Formula	Symmetry	System	Method	Remark	Result	experiment
MgB2O4 (magnesium metaborate)	I4/m	-	DFT-PBEsol	-	mean atomic volume 9.4 Å^3/atom	-
ordered CsRbAuP0.5As0.5	Pm	on the lattice of Cs2Rb2Ag2PAs	DFT-r2SCAN	-	average nearest-neighbor distance 3.022 Å; average of the 2 shortest interatomic distances from the Au site 2.460 Å	-
AlRu5Nb2	Pmmm	on the lattice of Nb2Ru5Co	SG4	-	DOS within ~0.2 eV of E_F 0.932 states/eV per atom	-
Pt2TiSe3Te3	P31m	+2.4% biaxial strain in the (0001) plane, other dimensions held	r2SCAN+D3(BJ)	-	average nearest-neighbor distance 2.584 Å; shortest Te–X distance (X in the first shell) 2.664 Å; longest Te bond length in the first coordination shell 2.864 Å	-
PbCdSTe	R3m	-	MACE-MPA-0 (machine-learned potential)	-	ΔE_f -0.42 eV/atom	-
MoSrS3	Pm-3m	at 4.5 GPa	DFT-HSE06	-	DOS within ~0.2 eV of E_F 0.406 states/eV per atom	-
brookite titania	Pbca	-0.75% biaxial strain in the (001) plane	GFN1-xTB (tight binding)	doubtful	average electron effective mass 2.78 mₑ	unstrained TiO2 (anatase, I41/amd): electron mass = 1 m_e (single crystal)
Bi2OTe2	P4/nmm	at 2 GPa	rev-vdW-DF2	-	calculated band-gap energy 0.44 eV	-
ordered Mg0.6Zn0.4Se0.4Te0.6	Imm2	-	DFT-PBEsol	-	bulk modulus K 46 GPa	-
LaYMn2CSi2	Cm	-	DFT-HSE06	-	DOS within ~0.2 eV of E_F 0.276 states/eV per atom	-
HgCu2GeSeTe3	Cm	-	DFT-PBEsol	-	DOS within ~0.2 eV of E_F 0.078 states/eV per atom	-
Ni2Rh3	R-3m	-	DFT-PBEsol	-	total magnetic moment per atom 0.27 μB per atom	-
CuTa	R-3m	-	BLYP	-	ΔE_f 0.22 eV/atom	-
Pd3V4Ti2	Fmm2	+1.5% shear strain between [010] and [001]	vdW-DF2	-	DOS within ~0.2 eV of E_F 1.552 states/eV per atom; strain-induced change in total energy 0.758 meV atom⁻¹; shearing stress 1.007 GPa	-
Sn3TiS7Te	P3m1	-1.2% uniaxial strain along [11-20]	r2SCAN+rVV10	-	strain-induced change in total energy 1.183 meV atom⁻¹; σ_uniaxial (tensile > 0) -1.261 GPa	-
LiMgLa2Ru2Si4	C222	-	r2SCAN+SOC	-	DOS within ~0.2 eV of E_F 0.693 states/eV per atom	-
Ba2MnMoO6	P4/mmm	-	r2SCAN+rVV10	-	ΔE_f -2.74 eV/atom	-
PdAs2O6 (palladium metaarsenate)	P-31m	+1% biaxial strain in the (10-10) plane	DFT-r2SCAN	-	cell length c 4.699 Å; mass density 6.088 g/cm^3; average nearest-neighbor distance 1.882 Å; shortest Pd–X distance (X in the first shell) 2.227 Å; longest Pd bond length in the first coordination shell 2.256 Å; out-of-plane strain normal to (10-10) -0.796 %	unstrained PdAs2O6 (P-31m): c = 4.656 Å (5 K, neutron powder diffraction)
NbCs3Se2Te2	Fmm2	-	HISS	-	calculated direct band gap 2.616 eV; hole eff. mass (directional harmonic avg.) 1.379 mₑ	-
In2CuAgTe4	I-4	-	DFT-HSE06	-	calculated band-gap energy 0.92 eV	-
rock-salt barium monoxide	Fm-3m	-	sX-LDA	-	average electron effective mass 0.48 mₑ	BaO (phase not stated): electron mass = 0.59 m_e (600 K, Hall mobility)
Cu2Ba2AsSbF2	P4mm	-2.4% biaxial strain in the (001) plane	DFT-HSE06	-	DOS within ~0.2 eV of E_F 0.244 states/eV per atom	-
ScO2 (scandium dioxide)	C2/m	-2.4% biaxial strain in the (001) plane	DFT-r2SCAN	-	calculated band-gap energy 3.79 eV	-
ordered Ta0.5Nb0.5Pd3	P-6m2	-1% biaxial strain in the (11-20) plane	PET-MAD-S 1.6 (machine-learned potential)	-	mean atomic volume 15.1 Å^3/atom	-
SiTe (silicon monotelluride)	Cmc21	-	DFT-HSE06	-	calculated direct band gap 0.917 eV	-
MoZr3C4	I4/mmm	-	DFT-r2SCAN	-	ΔE_f -0.76 eV/atom	-
ordered In0.8Al0.2P	I-4m2	-	PET-OMat-S (machine-learned potential)	-	ΔE_f -0.30 eV/atom	-
Rh3Li2NaO6	R-3	-	optB88-vdW	-	calculated band-gap energy 1.45 eV	-
Co4Ag	I4/m	-	PET-OMat-S (machine-learned potential)	-	ΔE_f 0.27 eV/atom	-
NbGe	Immm	-1.5% uniaxial strain along [100]	DFT-r2SCAN	-	longest Ge bond length in the first coordination shell 2.732 Å; ⟨ε_⊥⟩ 0.314 %	-
Ca2OPo	P4/nmm	-	mBJ	-	hole eff. mass (directional harmonic avg.) 0.765 mₑ	-
InSb (indium(III) antimonide)	Pmna	+3% uniaxial strain along [001], other dimensions held	DFT-HSE06	-	DOS within ~0.4 eV of E_F 0.475 states/eV per atom; σ_uniaxial (tensile > 0) 2.749 GPa	-